First-principles data

compound, symmetry, case, method, remark, result, experiment
TlYS2 (thallium yttrium sulfide), R-3m, -, MACE-MPA-0 (machine-learned potential), -, atomic volume 27 Å3/atom, -
h-boron nitride, P63/mmc, -2.4% biaxial strain in the (0001) plane, LDA, -, calculated minimum direct band gap 3.674 eV, "BN (hexagonal (h-BN), P63/mmc): smallest direct gap = 6.4 eV (film, 300 K, photocurrent spectroscopy)"
InGaAlP3 (indium gallium aluminum phosphide), P3m1, on the lattice of InGaAlAs3, PBEsol, -, incompressibility 45 GPa, -
Ta3NbO10 (tantalum niobium oxide), Amm2, +1% uniaxial strain along [100], PBE, doubtful, hole effective mass (harmonic mean over directions) 7.881 m0, -
Mg-Sc-Ta compound Mg2ScTa, Pmm2, -, r2SCAN, doubtful: it includes the strain energy of another functional's geometry, ΔHf 0.3 eV/atom, -
Li-Ba-Bi compound LiBaBi, P-62m, -, PBE, -, lattice parameter a 8.388 angstrom; c-axis length 5.077 angstrom; calculated density 5.688 g/cc; average nearest-neighbor distance 3.340 angstrom; distance from bismuth to the closest atom in its first coordination shell 3.223 angstrom; maximum first-shell bond length around bismuth 3.569 angstrom, -
Zn3S2Se, Cc, -, PET-OMAD-S (machine-learned potential), -, energy relative to the Imm2 ordering -0.309 meV per atom, -
C2 Hf1 Si1, Pm, -, HSEsol, -, calculated minimum direct band gap 1.143 eV, -
Ge2C, Imma, -, LDA, -, density of states within about 0.2 eV of the Fermi energy 0.352 states/eV per atom, -
TiW, Cmmm, "+1.6% biaxial strain in the (010) plane, other dimensions held", EAM (force field), -, frequency of the lowest Γ-point optical mode (negative values denote imaginary frequencies) 94.91 cm^-1, -
Cd3BN3, P4/mmm, -, WC, -, density of states within about 0.2 eV of the Fermi energy 0.083 states/eV per atom, -
Cd2 Hg2 S3 Se1, P3m1, -, Stillinger-Weber (force field), -, atomic volume 26 Å3/atom, -
ZrN, P63/mmc, -1% biaxial strain in the (0001) plane, r2SCAN, -, density of states within about 0.2 eV of the Fermi energy 0.272 states/eV per atom, -
zinc-blende hafnium nitride, -, "+2.4% biaxial strain in the (001) plane, other dimensions held", PBE, -, density of states within about 0.2 eV of the Fermi energy 0.340 states/eV per atom; average Fermi velocity 7.189 10⁵ m/s; elastic strain energy 22.02 meV per atom; mean biaxial stress (tension positive) 9.618 GPa, -
Au-Cu-Sn compound AuCu3Sn4, P2/m, -, PW91, -, density of states within about 0.2 eV of the Fermi energy 0.322 states/eV per atom, -
nevskite (bismuth monoselenide), P-3m1, -0.8% biaxial strain in the (0001) plane, LDA, -, elastic strain energy 0.983 meV per atom; mean biaxial stress (tension positive) -0.673 GPa, -
HgI2-type zinc chloride, -, -, LDA, -, E − E(Pna21) -5.41 meV per atom, -
Ca2SnZrO6 (calcium tin zirconium oxide), Fm-3m, at 5 GPa, PET-MAD-S 1.6+D3(BJ) (machine-learned potential), without LO-TO splitting, maximum zone-center phonon frequency (no LO-TO splitting) 931 cm^-1, -
Cr1 Nb1 S2 Se2, P2/m, -1.2% uniaxial strain along [010], rev-vdW-DF2, -, maximum first-shell bond length around selenium 2.594 angstrom; mean transverse strain ε_trans 0.282 %, -
nickel(II) bromide, R-3m, -, vdW-DF-C09, without LO-TO splitting, maximum zone-center phonon frequency (no LO-TO splitting) 205 cm^-1, -
MgCdTe2 (magnesium cadmium telluride), P3m1, -, PBE, doubtful, static k value 10, -
SnPtTe4 (tin platinum telluride), C2/m, -, PBE+D3(BJ), -, atomic volume 27 Å3/atom, -
Ru5NiGe3Si3, Imm2, +2.4% uniaxial strain along [010], rSCAN, -, density of states within about 0.4 eV of the Fermi energy 0.396 states/eV per atom, -
monoclinic NiTi, -, "-4.5% biaxial strain in the (010) plane, other dimensions held", MEAM (force field), doubtful: it relaxed to a cell whose proportions differ from the given one's by over 8%, frequency of the lowest Γ-point optical mode (negative values denote imaginary frequencies) 207.6 cm^-1, -